Simulation summary

Crystal  Space group  System  expt.  Functional  Result
cubic PbZrO₃  -  -  -  PBE  CBM effective mass 0.28 m_e
tetragonal CaPbW₂O₈  I4̄, tetragonal  15 GPa  -  PBE  computed lowest direct bandgap 2.702 eV
InGaPAs  P3m1  -  -  HSE06@PBE  computed lowest direct bandgap 0.828 eV
pyrite-type GeO₂  -  constrained to the RuO₂ lattice  unstrained GeO2 (amorphous, glass): Young's modulus = 43.3 GPa; unstrained GeO2 (amorphous, vitreous): shear modulus = 18.1 GPa (298 K)  LDA  modulus of rigidity (Hill average) 133.1 GPa; Hill Young's modulus EH 325.6 GPa; stiffness matrix element C11 368.0 GPa; stiffness matrix element C12 110.2 GPa; stiffness matrix element C44 135.9 GPa
ordered Cd₀.₅Zn₀.₅Cl₂  -  2D form, +0.5% equibiaxial in-plane strain  -  PET-OMat-S (machine-learned potential)  frequency of the lowest Γ-point optical mode (negative values denote imaginary frequencies) 52.17 cm^-1
orthorhombic CrCoBr₄  Cmmm, orthorhombic  2 GPa  -  PBEsol  electronic density of states near the Fermi level (within about 0.2 eV) 0.695 states/eV per atom; near-EF spin polarization 99.85 %; maximum site-projected spin moment 3.103 Bohr magnetons
monoclinic MgMnZnN₃  Cc, monoclinic  biaxially strained by -1.2% in the (100) plane  -  PET-OMat-S (machine-learned potential)  energy relative to the unstrained structure 2.337 meV per atom; mean biaxial stress (tension positive) -2.625 GPa
monoclinic ordered W₀.₅Mo₀.₅Te₂  P2₁/m, monoclinic  sheared by +4.5% between the [100] and [010] axes  -  PBE+D3(BJ)  electronic density of states near the Fermi level (within about 0.4 eV) 0.335 states/eV per atom; energy relative to the unstrained structure 8.256 meV per atom; shear stress 2.403 GPa
tetragonal ordered Mg₀.₈Zn₀.₂O  I4/m, tetragonal  -  -  PBE+D3(BJ)  modulus of rigidity (Hill average) 112.6 GPa; Hill Young's modulus EH 272.5 GPa; stiffness matrix element C11 289.8 GPa; stiffness matrix element C12 84.04 GPa; stiffness matrix element C13 95.36 GPa
trigonal Rb₄Au₆S₅  P31m, trigonal  -  Rb4Au6S5 (P-62c): volume = 28.63 Å³/atom (diffraction)  PBEsol  volume 29.7 Å³ per atom
θ-Al₂O₃  C2/m, monoclinic  ε_[010] = -0.8%, uniaxial  unstrained Al2O3 (θ, C2/m): band gap = 7.4 eV  GLLB-SC  computed E_gap 8.30 eV
rhombohedral Mg₂WGeO₆  R3, rhombohedral  -  -  B3LYP+D3(BJ)  computed E_gap 3.24 eV